DFT results

Hf₂LaKS₆ (Pmc2₁) by r2SCAN+rVV10 => cell volume per atom 23.1 Å³ per atom
ScAgTe₂ (P3m1), (112̄0) surface plane by r2SCAN+rVV10 => surface energy 0.52 J/m^2
TaMn₂Cu₃O₆ (C2/m), (010) surface plane by DFT-r2SCAN => surface energy 0.61 J/m^2
MgSc₂Se₄ (magnesium scandium selenide) (Cmcm) by DFT-r2SCAN => calculated energy band gap 0.79 eV; vs expt.: MgSc2Se4 (Fd-3m): optical gap = 2.3 eV (a weak edge, below a stronger one near 2.8 eV, at 295 K, from a Tauc plot of absorption, on a powder)
TaGaCd₂N₄ (I4̄2m), face: (0 0 1) by a learned potential, on slabs that it relaxed and DFT didn't => average surface energy of the equilibrium crystal shape from slabs relaxed with a machine-learned potential rather than DFT 1.82 J/m^2, relative area of the predominant {hkl} family on the equilibrium crystal shape (ECS), from MLIP-optimized slabs without DFT reoptimization 42 %, Wulff shape flatness (MLIP-relaxed slabs, no DFT relaxation) 1, elongation of the Wulff construction from slabs optimized with a machine learning interatomic potential but not with DFT 1.05, sphericity Ψ of the Wulff construction from slabs optimized with a machine-learned interatomic potential and not with DFT 0.95, proportion of the equilibrium habit covered by {001} faces, based on MLP-relaxed slabs without DFT re-relaxation 7 %
Ra2P2S6 (P31m), (0001) surface by r2SCAN+rVV10 => surface energy 0.25 J/m^2
Ag12Cd5AlSn5MoTe12Se12 (C2) by r2SCAN+rVV10 => D_calc 5.88 g cm⁻³, E_coh per atom 3.06 eV per atom
Li₂ZnGeO₄ (lithium zinc orthogermanate) (Pc) by DFT-r2SCAN => formation enthalpy -2.04 eV per atom
SrBr₂ (strontium dibromide) (Pa3̄), (221) surface plane by r2SCAN+rVV10 => surface energy 0.35 J/m^2
LiCaAlN2 (Pmc21) by DFT-HSE06 => calculated energy band gap 3.69 eV
TcIn₃₁O₃₁N (Cm) by DFT-HSE06 => calculated energy band gap 1.41 eV
InPtTe₄ (P2/m) by r2SCAN+rVV10 => cell volume per atom 27.2 Å³ per atom
luzonite-type In3GaAs4 (P-43m) by DFT-HSE06 => calculated minimum direct band gap 0.58 eV, calculated electronic band gap Eg with SOC included 0.45 eV; vs expt.: In0.75Ga0.25As (alloy, F-43m): band gap = 0.57 eV (12 K, band-to-band photoluminescence peak); In3GaAs4 (alloy, F-43m): band gap = 0.57 eV (13 K, photoluminescence)
Ag₅CsTe₃ (P4₂/mnm), hydrogen in an interstitial position (Hᵢ) by r2SCAN, against HSE06's band edges => position of the defect's donor level below E_CBM 0.23 eV, acceptor energy level EA measured from the top of the valence band 0.36 eV, depth ΔE of the deepest defect level from the closer of Ec and Ev 0.23 eV, defect formation energy of interstitial hydrogen in the +1 charge state for EF at the top of the valence band 1.14 eV
Zr₃HfLiNaN₆ (P3₁12) by DFT-PBEsol => shear modulus G 131 GPa, E 317 GPa
GaPdLa₂ (P2₁/m), hydrogen in an interstitial position (Hᵢ) by DFT-r2SCAN => binding energy of a single interstitial H atom 0.79 eV, ΔV on adding one H atom 1.6 Å³, change in total magnetization of the cell upon insertion of one H atom 0.00 μB
Sn₄Se₉ (C2/m) by r2SCAN+rVV10 => net magnetization 0.00 μB per atom
Al₂GaMg (P4/mmm), (111) surface plane by DFT-r2SCAN => workfunction 3.91 eV
Al₅NiCo₃Mn (R3m), (112̄3) surface plane by DFT-r2SCAN => surface energy 2.10 J/m^2
Cs8(NO2)(N3)7 (Pc) by derived from HSE06, and from the study of self-trapping (r2SCAN, with the carrier's self-interaction removed), with any spin-orbit correction => calculated separation of the self-trapped hole level from the CBM (any SOC correction included in the gap) 1.17 eV
Zr₃GeN (Cmcm), (132) surface plane by DFT-r2SCAN => workfunction 3.52 eV
AgZnF4 (Pc) by DFT-r2SCAN => compression modulus 75 GPa
InAgGeS₄ (I4̄) by DFT-r2SCAN => compression modulus 35 GPa
MnOs2 (P2/m), (110) surface by DFT-r2SCAN => surface energy 2.77 J/m^2
CsCdP (Cmcm), (110) surface by DFT-r2SCAN => surface energy 0.18 J/m^2
MgPd (Pnma) by DFT (LDA) => cell volume per atom 15.3 Å³ per atom; vs expt.: MgPd (Pm-3m): volume = 15.19 Å³/atom (diffraction)
Ga₄Sb₃As (I4̄2m), (102) surface plane by r2SCAN+rVV10 => surface energy 0.71 J/m^2
HgAsO₃I (P1̄) by r2SCAN+rVV10 => D_calc 6.22 g cm⁻³, E_coh per atom 3.23 eV per atom
GaFeY₂O₆ (P31m) by DFT-r2SCAN => maximum on-site magnetic moment 3.71 μB, μ0M 0.00 T, energy advantage of parallel spin alignment over the best alternative arrangement -206 meV per magnetic atom
SnHgCu₂Te₃Se (Cm) by r2SCAN+rVV10 => shear modulus G 20 GPa, E 54 GPa
W₃S₁₄ (P3) by HSE06+D3 => calculated energy band gap 2.58 eV
ZrSr₂Ge₄O₁₂ (P4/nbm) by DFT-r2SCAN => D_calc 4.73 g cm⁻³, E_hull (compound itself excluded from the hull) 59 meV per atom, E_coh per atom 5.54 eV per atom